Calculated properties

Q: What does r²SCAN give for cubic ZnIn2S4 [Fd-3m]?
A: The density is 4.67 g/cc, the signed distance to the hull of all other phases (positive above) is 0 meV/atom and the cohesive energy is 3.41 eV per atom.
In experiments on it, the density is 4.74 g/cm³ (spinel, prepared at 40 kbar and 670 K, quenched).

Task: estimate the r²SCAN result for Ca₂IrAu [P4/mmm].
Answer: volume 21.4 Å³ per atom

Q: What does r²SCANh give for LiZnAl3P4 [Fmm2]?
A: The ΔEf is -0.70 eV per atom.

Task: estimate the r²SCAN+rVV10 result for LaMgSnI [P3̄m1].
Answer: computed smallest direct bandgap minus fundamental bandgap of an isolated layer 0.31 eV, single-layer E_vac − E_VBM (E_vac − EF for a metal) 4.61 eV, vacuum potential step across an isolated monolayer 0.00 eV, computed band gap increase from bulk to freestanding monolayer 0.06 eV and areal magnetization of an isolated monolayer 0 μB per nm²

Q: What does HSEsol give for CsCdSb [I4₁md]?
A: The volume is 36.9 Å³ per atom.

Task: estimate the r²SCAN result for Sc₆RuOsAl [Immm].
Answer: computed energy band gap 0.00 eV

Task: estimate the r²SCAN+rVV10 result for AuIn2SnP3 [P3m1].
Answer: ΔEf -0.16 eV per atom

Task: estimate the r²SCANh result for KNO [Cmce].
Answer: net magnetic moment μ 0.00 Bohr magnetons per atom

Task: estimate the r²SCAN result for CuFe₅O₈ [F4̄3m].
Answer: largest site-resolved magnetic moment 3.81 μB, μ0M 1.18 T, Fermi-level spin polarization magnitude 100 % and energetic preference for ferromagnetism over the lowest-lying alternative ordering -154.6 meV per magnetic atom
In the lab, Cu0.5Fe2.5O4 (alloy, Fd-3m) shows a saturation moment per atom of 0.7 μB (saturation magnetization at 10 K).

Task: estimate the PBE+U linear response, Monte Carlo result for SrLaCuCoO₅ [Pmm2] (transition: Néel).
Answer: linear-response Néel temperature TN 594 K

Q: What does HSE give for Li₂CaSiO₄ [I4̄2m]?
A: The computed direct gap Eg^dir is 7.73 eV.

Task: estimate the HSE result for PbBi₂O₄Br₂ [C2/c].
Answer: computed energy band gap 0.69 eV

Q: What does r²SCAN give for Co6Ni16Si7 [I4/mmm]?
A: The computed energy band gap is 0.00 eV.

Task: estimate the r²SCAN+rVV10 result for RbCdSb [P6₃/mmc].
Answer: density 4.87 g/cc, signed distance to the hull of all other phases (positive above) 13 meV/atom and cohesive energy 2.15 eV per atom

Q: What does r²SCAN give for CaNiGe [Pnma]?
A: The density is 5.33 g/cc, the cohesive energy is 4.08 eV per atom and the DOS at the Fermi level is 0.63 per eV per atom.

Task: estimate the r²SCAN result for HfAuAl [P4₁22].
Answer: largest site-resolved magnetic moment 0.44 μB, μ0M 0.17 T, Fermi-level spin polarization magnitude 28 % and energetic preference for ferromagnetism over the lowest-lying alternative ordering 18 meV per magnetic atom

Task: estimate the r²SCAN result for Mn2TeO6 [P42/mnm].
Answer: largest site-resolved magnetic moment 3.32 μB, μ0M 0.00 T and energetic preference for ferromagnetism over the lowest-lying alternative ordering -39 meV per magnetic atom

Task: estimate the r²SCAN+U result for BeCrCl₄ [P4₂/mcm].
Answer: volume 28.4 Å³ per atom

Task: estimate the GGA-PBE result for CrAsS₄ [P2/m].
Answer: net magnetic moment μ 0.33 Bohr magnetons per atom

Task: estimate the r²SCAN result for CaPb₂TeO₆ [P2₁/c].
Answer: ΔEf -1.72 eV per atom

Q: What does GGA-PBE give for PrPt [Pnma] (remark: 4f moments left out)?
A: The net magnetic moment μ is 0.00 Bohr magnetons per atom.

Q: What does r²SCAN+rVV10 give for Y2Te3 [Fddd]?
A: The modulus of rigidity is 23 GPa and the Young's modulus (Y) is 57 GPa.

Q: What does r²SCAN give for RbLuTa2O7 [R3]?
A: The density is 5.51 g/cc, the signed distance to the hull of all other phases (positive above) is 156 meV/atom and the cohesive energy is 6.78 eV per atom.

Q: What does r²SCAN give for RaSrLuTaO6 [R3]?
A: The net magnetic moment μ is 0.00 Bohr magnetons per atom.